When Hf3Nb3C4 (P3m1) is calculated with LDA, the near-Fermi-level density of states (DOS, window half-width ≈ 0.2 eV) is 0.627 states/eV per atom.
When Sc2Zr2Ni4Si7 (I4/mmm) is calculated with PBE, the highest spin moment of any atom is 0.000 μ_B.
When FeKO₈Ti₃ (Cm, no. 8) is calculated with r2SCAN, the net magnetic moment μ is 0.00 μB per atom.
When HfO₈Zr₃ (C222, no. 21) is calculated with PBE, the modulus of rigidity (Hill average) is 41.70 GPa, the modulus of elasticity (Hill average) is 115.8 GPa, the ν_H is 0.389, the longitudinal wave speed c_L in a polycrystal is 6.443 km s⁻¹ and the aggregate shear-wave velocity V_S is 2.745 km s⁻¹.
When AgGeN (P63mc) is calculated with PET-OMat-S (machine-learned potential), the average volume per atom is 14.8 Å^3/atom.
We ran Vashishta (force field) on wurtzite indium phosphide (P6₃mc, no. 186) (+4.5% [0001] uniaxial strain, lateral dimensions fixed) (remark: without LO-TO splitting) and found that its maximum zone-center phonon frequency (no LO-TO splitting) is 312 cm⁻¹. When unstrained InP (zincblende, F-43m) is measured, the highest zone-centre phonon is 308.2 cm⁻¹ (4.2 K, quoted from earlier work).
We ran rVV10 on Sn3MoSe8 (P-6m2) and found that its average volume per atom is 24.9 Å^3/atom.
When HfNb₂O₈Zr (P-4m2, no. 115) (-1.5% (001) biaxial strain) is calculated with SevenNet-0 (machine-learned potential), the average volume per atom is 11.1 Å^3/atom.
When AlAs₃Ga₂ (I-4m2, no. 119) is calculated with PBE, the average volume per atom is 23.7 Å^3/atom.
When Al₅As₅GaP (P3m1, no. 156) (-2.25% (0001) biaxial strain) is calculated with PBE, the near-Fermi-level density of states (DOS, window half-width ≈ 0.4 eV) is 0.294 states/eV per atom, the energy relative to the unstrained structure is 8.905 meV/atom and the average in-plane stress (tensile positive) is -3.183 GPa.
When CdFe₄Mn₃O₁₂ (C2/m, no. 12) is calculated with PBE+U, the ΔE_f is -1.70 eV/atom.
When Mo₃ReSe₈ (Pmm2, no. 25) is calculated with r²SCAN+rVV10, the density is 7.421 g/cm³, the avg. NN distance r_NN is 2.518 Å, the lattice constant a is 3.291 Å, the b is 13.10 Å, the cell length c is 5.742 Å and the ⟨d⟩ from the Se site to its 3 NNs is 2.531 Å.
We ran r²SCAN+D3(BJ) on fcc gallium and found that its near-Fermi-level density of states (DOS, window half-width ≈ 0.2 eV) is 0.359 states/eV per atom and its ⟨v_F⟩ is 17.07 10⁵ m/s.
We ran PBEsol on cubic Laves phase HfZn₂ and found that its density is 10.87 g/cm³, its avg. NN distance r_NN is 2.704 Å, its lattice constant a is 7.231 Å and its ⟨d⟩ from the Hf site to its 16 NNs is 3.031 Å. Experiment gives it a = 7.32 Å (diffraction).
We ran PBE+D3(BJ) on GaInSeTe (P-3m1, no. 164) (+1% (0001) biaxial strain) and found that its softest optical mode frequency at q = 0 (negative if unstable) is 17.92 cm⁻¹.
When Fe2Co3Au3 (Pmmm) is calculated with PET-OMat-S (machine-learned potential), the average volume per atom is 13.9 Å^3/atom.